derived from harmonic phonons (r2SCAN+U, with PBEsol+U's Born charges) run on Cr3(P2O7)2 [P-1] finished: harmonic volumetric heat capacity at 298 K (r2SCAN+U) = 2.31 MJ/(m³·K)
Boltzmann equation in PET-MAD, on a structure that the potential relaxed and DFT didn't run on RbMoSbO6 [P41], temperature: 300 finished: κ_C/(κ_P + κ_C) at room temperature (phonon BTE, ML potential) = 48.00 %, four-phonon scattering fraction for heat-carrying phonons at room temperature (BTE, MLIP) = 6.0 %, phonon MFP at 50% of cumulative κ_L at room temperature from the Boltzmann transport equation with an MLIP = 1.9 nm, κ_ph(300 K) along a from Boltzmann transport with a machine-learned force field = 1.21 W/(m K), lattice contribution to the thermal conductivity along b at room temperature (Boltzmann transport, ML interatomic potential) = 1.21 W/(m K), κ_L,c(300 K) from MLIP + phonon BTE = 1.26 W/(m K)
HSE06 run on scandium arsenide (ScAs) [P63/mmc] finished: calculated bandgap = 0.0 eV; vs expt.: ScAs (Fm-3m): band gap = 0 eV (metallic, no gap)
r2SCAN+rVV10 run on PbTe3 [P4/mmm] finished: crystal density = 7.40 g cm⁻³, formation energy with respect to competing phases = 63 meV atom⁻¹, energy of cohesion = 2.84 eV per atom, DOS at E_F = 0.34 per eV per atom
a symmetry test for piezoelectricity run on sodium ditungstate (Na2W2O7) [Cmce] finished: highest thin-film figure of merit for energy harvesting (e31,f²/ε) = 0.0 GPa, hydrostatic piezoelectric strain constant = 0.0 pC/N, max. piezoelectric shear coefficient d_shear = 0.0 pC/N, max. thickness-shear k² = 0.0 %
HSEsol run on AgSi2As3 [Cmc21] finished: volume = 22 Å³/atom
r2SCAN run on NbVB2C [R3m] finished: heat of formation = -0.6 eV per atom
r2SCAN run on CsCl-type ruthenium monosilicide finished: phonon-limited resistivity at room temperature along the most conductive direction (r2SCAN, with any spin-orbit correction) = 4.55 micro-ohm cm
r2SCAN+rVV10 run on YAlS3 [Pnma], (101) surface finished: γ_surf = 0.9 J m⁻²
the Bethe-Salpeter equation for an X-ray absorption spectrum (on r2SCAN's bands) run on (ClF2)(PF6) [P-1] finished: X-ray absorption cross section at the first maximum of the chlorine K edge from the Bethe–Salpeter equation = 1.11 Mb
linear response in r2SCAN run on Ti4SiC3 MAX phase finished: total EPC strength = 0.48
HSE06 run on Ca2RuC6 [R-3m] finished: heat of formation = 0.3 eV per atom
r2SCAN run on DyZnGa [P63mc] finished: incompressibility = 83 GPa
r2SCAN run on Sc6WO12 [R-3] finished: magnetic moment = 0.0 Bohr magnetons per atom
r2SCAN run on CoIrSb6 [Pmmn] finished: modulus of rigidity (G) = 66 GPa, E = 162 GPa
r2SCAN's bands fitted to HSE06's (with spin-orbit coupling) run on Ba3CeTe7 [Imm2], temperature: 600, bands: hse06, carriers: holes, doping: 19 finished: band gap used in the calculation (HSE06 with spin-orbit coupling) = 0.80 eV
r2SCAN run on Ca2Mg2AlON3 [P3m1], temperature: 300, grain: 20 finished: c-axis phonon thermal conductivity κ_ph at room temperature (Boltzmann transport equation, r²SCAN meta-GGA) = 7.23 W/(m K)
r2SCAN+U run on beryllium tungstate (BeWO4) [I41/amd] finished: incompressibility = 285 GPa
r2SCAN+U run on Ruddlesden–Popper Sr3V2O7 (remark: the magnetic order is undecided) finished: magnetic moment = 0.0 Bohr magnetons per atom
r2SCAN run on SnSbAs [P4/nmm] finished: crystal density = 6.76 g cm⁻³, formation energy with respect to competing phases = 93 meV atom⁻¹, energy of cohesion = 2.85 eV per atom, DOS at E_F = 0.35 per eV per atom
r2SCAN+rVV10 run on TaNb2TeIBr3Cl3 [Cm] finished: volume = 27 Å³/atom
r2SCANh run on BaSrZr2SeS5 [P21/m] (remark: without LO-TO splitting) finished: highest Γ-point phonon frequency = 373 cm-1
HSE06 with independent particles run on defect chalcopyrite manganese thiogallate finished: Abbe value based on the HSE06 electronic structure = 18.3, independent-particle optical dielectric constant from the HSE06 band structure = 4.99, optical absorption coefficient at 193 nm (HSE06 bands) = 85.28 per μm
r2SCAN run on 1T-tin disulfide finished: heat of formation = -0.5 eV per atom; vs expt.: formation enthalpy = -40 kcal/mol (berndtite)